When MgSr (space group Pm-3m, No. 221) is calculated with PBEsol+D3(BJ), the electronic density of states near the Fermi level (within about 0.2 eV) is 0.863 states/eV per atom and the average Fermi velocity is 4.783 10⁵ m/s. We ran PBEsol on RuCu (space group P-6m2) and found that its electronic density of states near the Fermi level (within about 0.2 eV) is 1.208 states/eV per atom, its average Fermi velocity is 3.630 10⁵ m/s, its Drude plasma energy ħω_p averaged over directions is 7.310 eV, its basal-plane Drude plasma energy ħω_p is 7.917 eV, its free-carrier plasma energy in the c direction is 5.913 eV and its bulk resistivity × MFP, directional mean is 4.600 10⁻¹⁶ Ω m². When Ag3Ga (space group P-3m1, No. 164) is calculated with PBEsol, the electronic density of states near the Fermi level (within about 0.2 eV) is 0.281 states/eV per atom, the average Fermi velocity is 10.46 10⁵ m/s, the Drude plasma energy ħω_p averaged over directions is 8.243 eV, the basal-plane Drude plasma energy ħω_p is 8.426 eV, the free-carrier plasma energy in the c direction is 7.864 eV and the bulk resistivity × MFP, directional mean is 8.823 10⁻¹⁶ Ω m². When Y2C (space group R-3m, No. 166) ((0001) plane strained biaxially by +1.5%) is calculated with PBEsol, the electronic density of states near the Fermi level (within about 0.2 eV) is 0.968 states/eV per atom, the average Fermi velocity is 2.101 10⁵ m/s, the free-carrier plasma energy in the c direction is 1.627 eV, the bulk resistivity × MFP, directional mean is 18.59 10⁻¹⁶ Ω m², the (ρλ)_ab is 14.81 10⁻¹⁶ Ω m² and the ρλ along the c-axis is 38.05 10⁻¹⁶ Ω m². When AlB2-type ZrB2 (2.5 GPa) is calculated with PBEsol, the electronic density of states near the Fermi level (within about 0.2 eV) is 0.102 states/eV per atom, the VRH shear modulus G is 248.7 GPa, the polycrystalline Young's modulus (Hill) is 565.9 GPa, the elastic stiffness coefficient c11 is 602.2 GPa, the elastic stiffness coefficient c12 is 62.46 GPa and the elastic stiffness coefficient c13 is 137.3 GPa. Measurements on ZrB2 (P6/mmm) at ambient pressure find a shear modulus of 220 GPa (ceramic), a Young's modulus of 500 GPa (298 K, common value for TiB2, ZrB2 and HfB2) and a C11 of 567.8 GPa (single crystal, 300 K). Measurements on ZrB2 (hexagonal, P6/mmm) at ambient pressure find a C12 of 57 GPa and a C13 of 121 GPa. When CrB-type CaSi (space group Cmcm) (at 6 GPa) is calculated with PBEsol, the electronic density of states near the Fermi level (within about 0.2 eV) is 0.455 states/eV per atom, the Drude plasma energy ħω_p averaged over directions is 3.123 eV and the bulk resistivity × MFP, directional mean is 22.29 10⁻¹⁶ Ω m². When NaSn (space group P4/mmm) is calculated with r²SCAN (remark: doubtful: the k-mesh, or the interpolation on it, may be too coarse), the electronic density of states near the Fermi level (within about 0.2 eV) is 0.422 states/eV per atom. We ran LDA on LiMgRhSn (space group F-43m, No. 216) and found that its electronic density of states near the Fermi level (within about 0.2 eV) is 0.402 states/eV per atom, its average Fermi velocity is 7.886 10⁵ m/s, its VRH shear modulus G is 49.08 GPa, its polycrystalline Young's modulus (Hill) is 127.5 GPa, its elastic stiffness coefficient c11 is 138.2 GPa and its elastic stiffness coefficient c12 is 89.15 GPa. We ran r2SCAN+SOC on AgCuTi2 (space group P3m1) and found that its electronic density of states near the Fermi level (within about 0.2 eV) is 0.743 states/eV per atom and its average Fermi velocity is 1.973 10⁵ m/s. We ran PBEsol on W2Mo (space group I4/mmm) and found that its electronic density of states near the Fermi level (within about 0.2 eV) is 0.514 states/eV per atom, its average Fermi velocity is 7.351 10⁵ m/s, its Drude plasma energy ħω_p averaged over directions is 7.863 eV, its basal-plane Drude plasma energy ħω_p is 7.879 eV, its free-carrier plasma energy in the c direction is 7.831 eV and its bulk resistivity × MFP, directional mean is 7.376 10⁻¹⁶ Ω m². We ran PBE on Ti2AlC MAX phase ((0001)-plane biaxial strain: +3%, cell clamped out of plane) and found that its electronic density of states near the Fermi level (within about 0.2 eV) is 0.346 states/eV per atom, its E(ε) − E(0) is 26.46 meV atom⁻¹ and its mean in-plane stress (negative in compression) is 9.565 GPa. We ran PBEsol on cubic NbC and found that its electronic density of states near the Fermi level (within about 0.2 eV) is 0.362 states/eV per atom, its average Fermi velocity is 8.192 10⁵ m/s, its Drude plasma energy ħω_p averaged over directions is 7.559 eV and its bulk resistivity × MFP, directional mean is 7.122 10⁻¹⁶ Ω m². We ran PBE+D3 on RbO2 (space group I4/mmm, No. 139) (lattice fixed to that of BaO2) and found that its electronic density of states near the Fermi level (within about 0.2 eV) is 1.918 states/eV per atom, its average Fermi velocity is 1.033 10⁵ m/s, its elastic stiffness coefficient c11 is 69.19 GPa, its elastic stiffness coefficient c12 is 75.55 GPa, its elastic stiffness coefficient c13 is 9.36 GPa and its elastic stiffness coefficient c33 is 74.25 GPa. We ran WC on YPt2 (space group Fd-3m) and found that its electronic density of states near the Fermi level (within about 0.2 eV) is 0.566 states/eV per atom. When face-centered cubic Pt (+3.6% [110]/[001] shear strain) is calculated with PBEsol, the electronic density of states near the Fermi level (within about 0.2 eV) is 1.735 states/eV per atom, the average Fermi velocity is 4.344 10⁵ m/s, the Drude plasma energy ħω_p averaged over directions is 8.891 eV, the bulk resistivity × MFP, directional mean is 3.564 10⁻¹⁶ Ω m², the E(ε) − E(0) is 4.574 meV atom⁻¹ and the τ is 2.935 GPa. Experimentally, unstrained Pt (Fm-3m) has a plasma energy of 5.1 eV. We ran r²SCAN on YNi2B2C (space group I4/mmm, No. 139) ((001) plane strained biaxially by -2%) and found that its electronic density of states near the Fermi level (within about 0.2 eV) is 0.473 states/eV per atom, its Drude plasma energy ħω_p averaged over directions is 4.852 eV, its basal-plane Drude plasma energy ħω_p is 4.870 eV, its free-carrier plasma energy in the c direction is 4.818 eV, its bulk resistivity × MFP, directional mean is 9.455 10⁻¹⁶ Ω m² and its (ρλ)_ab is 9.646 10⁻¹⁶ Ω m². In the lab, unstrained YNi2B2C (I4/mmm) shows a plasma energy of 4.25 eV (by reflectance and electron energy loss) and a plasma energy of 4.25 eV (reflectance and EELS). We ran PBE on B2 ScAg (space group Pm-3m) (+2% uniaxial strain along [001]) and found that its electronic density of states near the Fermi level (within about 0.2 eV) is 0.876 states/eV per atom, its average Fermi velocity is 4.240 10⁵ m/s, its Drude plasma energy ħω_p averaged over directions is 4.806 eV, its basal-plane Drude plasma energy ħω_p is 4.775 eV, its free-carrier plasma energy in the c direction is 4.867 eV and its bulk resistivity × MFP, directional mean is 10.65 10⁻¹⁶ Ω m². We ran vdW-DF-C09 on AuGa2 (space group Fm-3m, No. 225) and found that its electronic density of states near the Fermi level (within about 0.2 eV) is 0.316 states/eV per atom and its average Fermi velocity is 11.57 10⁵ m/s. We ran optB86b-vdW on WSiN2 (space group P3m1, No. 156) (lattice fixed to that of WAlN2) and found that its electronic density of states near the Fermi level (within about 0.2 eV) is 0.104 states/eV per atom. When ZrHfC (space group R3m, No. 160) is calculated with r²SCAN, the electronic density of states near the Fermi level (within about 0.2 eV) is 0.545 states/eV per atom and the average Fermi velocity is 3.845 10⁵ m/s. When Cu2MoRu (space group P4/mmm, No. 123) (lattice fixed to that of Ti2MoRu) is calculated with r²SCAN, the electronic density of states near the Fermi level (within about 0.2 eV) is 0.999 states/eV per atom, the average Fermi velocity is 3.453 10⁵ m/s, the Drude plasma energy ħω_p averaged over directions is 5.321 eV, the basal-plane Drude plasma energy ħω_p is 5.638 eV, the free-carrier plasma energy in the c direction is 4.622 eV and the bulk resistivity × MFP, directional mean is 7.582 10⁻¹⁶ Ω m². When Ti2Ag (space group I4/mmm, No. 139) ((001) plane strained biaxially by -1.5%) is calculated with PBEsol, the electronic density of states near the Fermi level (within about 0.2 eV) is 0.795 states/eV per atom, the average Fermi velocity is 3.142 10⁵ m/s, the Drude plasma energy ħω_p averaged over directions is 4.148 eV, the basal-plane Drude plasma energy ħω_p is 3.940 eV, the free-carrier plasma energy in the c direction is 4.537 eV and the bulk resistivity × MFP, directional mean is 11.79 10⁻¹⁶ Ω m². We ran PBE on A15 V3Ge (space group Pm-3n) and found that its electronic density of states near the Fermi level (within about 0.2 eV) is 1.454 states/eV per atom. When α-Ta is calculated with RPBE, the electronic density of states near the Fermi level (within about 0.2 eV) is 1.360 states/eV per atom and the average Fermi velocity is 5.789 10⁵ m/s.